SrRu$_2$Ge$_2$ [I4/mmm]
functional: rev-vdW-DF2
average DOS within approximately ±0.4 eV of the Fermi level: 0.509 states/eV per atom

zinc-blende CdSe [F-43m]
functional: DFT (PBEsol)
average volume per atom: 28.0 Å³ per atom
expt.: CdSe (P63mc): volume 28.05 Å³/atom (diffraction)

MgHf5Ir6 [C2/m], Pt substituting for Ir (next to 6 Hf, 4 Ir and 2 Mg), 1 in 12
functional: DFT (LDA)
average DOS within approximately ±0.4 eV of the Fermi level: 0.625 states/eV per atom

YIr$_2$O$_6$ [P-31m], (11-20) facet, 10.4 Å thick
functional: MS-B86bl
remark: not the ground state; doubtful: it includes the strain energy of another functional's geometry
surface energy per unit area: 1.21 J/m2

CdHg$_2$ZnS$_4$ [I-42m], Cu$_{\mathrm{Zn}}$ defect, 1 of 4 replaced
functional: PET-OMat-S (machine-learned potential)
substitutional energy: 1.45 eV

Zr$_5$Pb$_3$As [P6$_3$/mcm], neutral V$_{\mathrm{Pb}}$ defect, relative to the pure elements, supercell of 36 atoms
functional: r2SCAN+rVV10
ΔE$_f$: 3.68 eV

In$_4$AlP$_3$Sb$_2$ [I-4m2], Ga$_{\mathrm{In}}$ defect (next to 4 P), 1 of 12 replaced
functional: hybrid DFT (HSE06)
computed largest energy gap near the Fermi level: 0.918 eV
computed electronic gap between occupied and empty levels: 0.918 eV

Ti$_6$Rh$_7$Al$_{16}$ [Fm-3m], Cd$_{\mathrm{Al}}$ defect (9-fold site), 1 of 16 replaced
functional: MS1
remark: doubtful: it includes the strain energy of another functional's geometry
substitutional energy: 2.06 eV

GeO$_2$ [Pnma], (100) facet, 7.2 Å thick
functional: PBEsol+D3
E$_{vac}$ − E$_{CBM}$: 4.20 eV

Fr$_6$H$_2$BrF$_3$ [Cm]
functional: PET-MAD-S 1.6 (machine-learned potential)
Θ$_D$ (elastic): 90.83 K

Fe$_7$Co$_2$ [P-3m1], (0001) facet, 14.6 Å thick
functional: DFT (PBEsol)
work function φ: 4.04 eV

MoCo$_2$Ni [I-4m2]
functional: optB86b-vdW
remark: doubtful: it includes the strain energy of another functional's geometry
formation enthalpy: -0.02 eV per atom

CsHgFCl$_2$ [P2$_1$/m], (010) facet, 11.2 Å thick
functional: DFT (LDA)
E$_{vac}$ − E$_{CBM}$: 3.84 eV

RbLiZnO$_2$ [I-4m2]
functional: DFT (PBEsol)
average volume per atom: 13.8 Å³ per atom

W4Ni9 [R-3m]
functional: PET-OMat-S (machine-learned potential)
formation enthalpy: -0.03 eV per atom

B$_4$PAs$_2$Sb [R3m], (11-20) facet, 5.1 Å thick
functional: DFT (r2SCAN)
work function φ: 5.44 eV

K$_2$CdPbO$_4$ [P2/m], neutral V$_{\mathrm{Pb}}$ defect, relative to the pure elements, supercell of 32 atoms
functional: DFT (r2SCAN)
ΔE$_f$: 8.21 eV

beta-Ga$_2$O$_3$, Ta$_{\mathrm{Ga}}$ defect (4-fold site), 1 of 16 replaced
functional: r2SCAN0
remark: doubtful: the cell isn't fully relaxed
computed largest energy gap near the Fermi level: 4.460 eV
computed electronic gap between occupied and empty levels: 0.000 eV
net magnetic moment of the simulation cell (spin only): 0.250 μB
maximum spin magnetic moment on a single atom: 0.127 μB
expt.: undoped Ga2O3 (C2/m): band gap 4.9 eV (bulk)

C15 NbCo2 [Fd-3m], Sb substituting for Co, 25% Sb
functional: DFT (r2SCAN)
average DOS within approximately ±0.4 eV of the Fermi level: 1.182 states/eV per atom

Sr3Au2 [R-3], Ag substituting for Au, 1 in 12
functional: hybrid DFT (HSE06)
average DOS within approximately ±0.4 eV of the Fermi level: 0.570 states/eV per atom

SnGe$_5$Se$_3$Te$_3$ [Cm]
functional: DFT (PBEsol)
average volume per atom: 24.7 Å³ per atom

MgRhPdZn [F-43m], (110) surface, 4.3 Å film
functional: MVS
work function φ: 4.24 eV

Ca$_2$Rh$_4$NiB$_4$ [Fmmm], Co$_{\mathrm{Rh}}$ defect (site 1 of 2), 1 of 12 replaced
functional: SOGGA
remark: doubtful: the average over energy may be far from the value at the Fermi level itself, and can even change the other way
average DOS within approximately ±0.4 eV of the Fermi level: 0.228 states/eV per atom

LaScO$_3$ [P2$_1$/m], neutral La$_{\mathrm{Sc}}$ defect, relative to the pure elements, supercell of 30 atoms
functional: DFT (r2SCAN)
ΔE$_f$: 1.35 eV

RhNi$_5$In$_3$Sn$_3$ [Pmm2], neutral V$_{\mathrm{In}}$ defect (next to 3 In and 6 Ni), 24 atoms/cell
functional: DFT (r2SCAN)
average DOS within approximately ±0.4 eV of the Fermi level: 0.509 states/eV per atom

Mg$_2$Ir$_2$Al [Immm], (100) facet, 3.9 Å thick
functional: DFT (PBEsol)
average DOS within approximately ±0.2 eV of the Fermi level: 1.189 states/eV per atom

CaPd$_4$P$_2$ [P4$_2$/mnm], La$_{\mathrm{Ca}}$ defect, 1 of 4 replaced
functional: r2SCAN+SOC
average DOS within approximately ±0.4 eV of the Fermi level: 0.512 states/eV per atom

Li$_2$MgTiO$_4$ [I-4m2]
functional: DFT (r2SCAN)
remark: doubtful
hole effective mass (harmonic mean over directions): 1.479 m0

In$_5$Ga$_3$As$_4$Sb$_4$ [P1], neutral As$_{\mathrm{Ga}}$ defect (site 2 of 3), relative to the pure elements, supercell of 32 atoms
functional: r2SCAN+SOC
remark: doubtful: it includes the strain energy of another functional's geometry
ΔE$_f$: 1.53 eV

K$_2$Ag$_2$GeSe$_4$ [Fddd], (010) facet, 13.7 Å thick
functional: SG4
remark: doubtful: it includes the strain energy of another functional's geometry
surface energy per unit area: 0.20 J/m2

Mn2ZnC [P63/mmc], (10-10) surface, 7.3 Å film
functional: DFT (r2SCAN)
surface energy per unit area: 2.05 J/m2

Ca$_4$AuGa$_3$ [Pmm2], Pt$_{\mathrm{Au}}$ defect, 1 of 4 replaced
functional: DFT (PBEsol)
substitutional energy: -0.42 eV